{"formula": "ilmenite-type nickel(II) titanate", "case": "+4.5% uniaxial strain along [1-100], other dimensions held", "xc": "r2SCAN", "remark": "not the ground state; without LO-TO splitting", "highest phonon wavenumber at q = 0 (without LO–TO splitting) [1/cm]": 663, "experiment": "unstrained NiTiO3 (R-3): highest zone-centre phonon 705 cm⁻¹ (powder, Raman spectroscopy)"}
{"formula": "IrAl4", "sg": "R-3m", "xc": "r2SCAN", "remark": "without LO-TO splitting", "highest phonon wavenumber at q = 0 (without LO–TO splitting) [1/cm]": 369}
{"formula": "KCuI2", "sg": "No. 122", "xc": "HSE06", "remark": "without LO-TO splitting", "highest phonon wavenumber at q = 0 (without LO–TO splitting) [1/cm]": 138}
{"formula": "TaVMn4Ga2", "sg": "No. 139", "xc": "r2SCAN", "remark": "doubtful; without LO-TO splitting", "highest phonon wavenumber at q = 0 (without LO–TO splitting) [1/cm]": 271}
{"formula": "RbCuS", "sg": "No. 63", "xc": "PBEsol", "remark": "without LO-TO splitting", "highest phonon wavenumber at q = 0 (without LO–TO splitting) [1/cm]": 426}
{"formula": "YZrF6", "sg": "Fm-3m", "case": "+1.5% uniaxial strain along [110]", "xc": "HSE06", "remark": "without LO-TO splitting", "highest phonon wavenumber at q = 0 (without LO–TO splitting) [1/cm]": 569}
{"formula": "LaGaSi", "sg": "No. 109", "xc": "PBEsol", "remark": "without LO-TO splitting", "highest phonon wavenumber at q = 0 (without LO–TO splitting) [1/cm]": 358}
{"formula": "ordered V2CS0.5Se0.5", "sg": "No. 187", "xc": "HSE06", "remark": "without LO-TO splitting", "highest phonon wavenumber at q = 0 (without LO–TO splitting) [1/cm]": 687}
{"formula": "Li2AgAsS4", "sg": "I-42m", "case": "+4.5% biaxial strain in the (100) plane", "xc": "r2SCAN", "remark": "without LO-TO splitting", "highest phonon wavenumber at q = 0 (without LO–TO splitting) [1/cm]": 387}
{"formula": "Ba2IrH5", "sg": "No. 107", "xc": "SOGGA", "remark": "without LO-TO splitting", "highest phonon wavenumber at q = 0 (without LO–TO splitting) [1/cm]": 1923}
{"formula": "Zn3BeN2O", "sg": "No. 123", "xc": "SevenNet-0 (machine-learned potential)", "remark": "without LO-TO splitting", "highest phonon wavenumber at q = 0 (without LO–TO splitting) [1/cm]": 1162}
{"formula": "Cu2NiSiO4", "sg": "P2/m", "case": "-0.8% uniaxial strain along [001]", "xc": "PBE0", "remark": "without LO-TO splitting", "highest phonon wavenumber at q = 0 (without LO–TO splitting) [1/cm]": 814}
{"formula": "B2 NiMn", "sg": "Pm-3m", "xc": "PBEsol", "remark": "without LO-TO splitting", "highest phonon wavenumber at q = 0 (without LO–TO splitting) [1/cm]": 260}
{"formula": "Sb2S2Se", "sg": "No. 166", "case": "at 4.5 GPa", "xc": "rVV10", "remark": "without LO-TO splitting", "highest phonon wavenumber at q = 0 (without LO–TO splitting) [1/cm]": 280}
{"formula": "LaCu4In", "sg": "No. 216", "case": "-1% biaxial strain in the (001) plane", "xc": "PET-OMat-S (machine-learned potential)", "remark": "without LO-TO splitting", "highest phonon wavenumber at q = 0 (without LO–TO splitting) [1/cm]": 219}
{"formula": "Tl2Se (thallous selenide)", "sg": "No. 164", "xc": "r2SCAN", "remark": "without LO-TO splitting", "highest phonon wavenumber at q = 0 (without LO–TO splitting) [1/cm]": 105}
{"formula": "ordered MgPbSe0.5Te1.5", "sg": "No. 115", "xc": "PBEsol", "remark": "without LO-TO splitting", "highest phonon wavenumber at q = 0 (without LO–TO splitting) [1/cm]": 258}
{"formula": "Na2LiTaS4", "sg": "No. 111", "case": "+2% uniaxial strain along [100], other dimensions held", "xc": "PET-OMat-S+D3(BJ) (machine-learned potential)", "remark": "without LO-TO splitting", "highest phonon wavenumber at q = 0 (without LO–TO splitting) [1/cm]": 466}
{"formula": "HfW2O8 (hafnium tungstate)", "sg": "No. 164", "case": "+0.8% biaxial strain in the (0001) plane", "xc": "HSE06+D3", "remark": "without LO-TO splitting", "highest phonon wavenumber at q = 0 (without LO–TO splitting) [1/cm]": 1075}
{"formula": "ScPtBi", "sg": "No. 216", "xc": "LDA", "remark": "without LO-TO splitting", "highest phonon wavenumber at q = 0 (without LO–TO splitting) [1/cm]": 207}
{"formula": "AlBN2", "sg": "P-4m2", "case": "+1% biaxial strain in the (001) plane", "xc": "r2SCAN", "remark": "without LO-TO splitting", "highest phonon wavenumber at q = 0 (without LO–TO splitting) [1/cm]": 1071}
{"formula": "ordered Sr0.5Ca0.5SbO2Cl", "sg": "No. 38", "xc": "LDA", "remark": "without LO-TO splitting", "highest phonon wavenumber at q = 0 (without LO–TO splitting) [1/cm]": 593}
{"formula": "ZrSn2S3Se3", "sg": "No. 156", "xc": "rVV10", "remark": "without LO-TO splitting", "highest phonon wavenumber at q = 0 (without LO–TO splitting) [1/cm]": 314}
{"formula": "Hf2Si", "sg": "I4/mcm", "case": "-2% uniaxial strain along [110]", "xc": "r2SCAN", "remark": "without LO-TO splitting", "highest phonon wavenumber at q = 0 (without LO–TO splitting) [1/cm]": 362}
{"formula": "rock-salt PbSe", "sg": "Fm-3m", "case": "+3.6% shear strain between [001] and [110]", "xc": "r2SCAN", "remark": "without LO-TO splitting", "highest phonon wavenumber at q = 0 (without LO–TO splitting) [1/cm]": 41, "experiment": "unstrained PbSe (NaCl type, Fm-3m): zone-centre TO phonon 44 cm⁻¹ (77 K)"}
{"formula": "Y4GaN5", "sg": "No. 71", "case": "on the lattice of Sc4GaN5", "xc": "PBEsol", "remark": "without LO-TO splitting", "highest phonon wavenumber at q = 0 (without LO–TO splitting) [1/cm]": 751}
{"formula": "GaAl3N3As", "sg": "No. 156", "case": "-0.8% biaxial strain in the (0001) plane", "xc": "PBEsol", "remark": "without LO-TO splitting", "highest phonon wavenumber at q = 0 (without LO–TO splitting) [1/cm]": 704}
{"formula": "TiO2 (titania)", "sg": "No. 62", "xc": "r2SCAN", "remark": "without LO-TO splitting", "highest phonon wavenumber at q = 0 (without LO–TO splitting) [1/cm]": 723, "experiment": "TiO2 (rutile, P42/mnm): highest zone-centre phonon 826 cm⁻¹ (single crystal, B2g mode)"}
{"formula": "Cu2GeTe3 (copper germanium telluride)", "sg": "No. 44", "case": "-2.25% uniaxial strain along [001]", "xc": "r2SCAN", "remark": "without LO-TO splitting", "highest phonon wavenumber at q = 0 (without LO–TO splitting) [1/cm]": 220}
{"formula": "Hf2VS3Se3", "sg": "No. 156", "xc": "r2SCAN+rVV10", "remark": "without LO-TO splitting", "highest phonon wavenumber at q = 0 (without LO–TO splitting) [1/cm]": 326}
{"formula": "La2InAl", "sg": "P4/mmm", "xc": "PBEsol", "remark": "without LO-TO splitting", "highest phonon wavenumber at q = 0 (without LO–TO splitting) [1/cm]": 199}
{"formula": "ordered Zr0.5Hf0.5Ga3", "sg": "No. 123", "xc": "PBEsol", "remark": "without LO-TO splitting", "highest phonon wavenumber at q = 0 (without LO–TO splitting) [1/cm]": 223}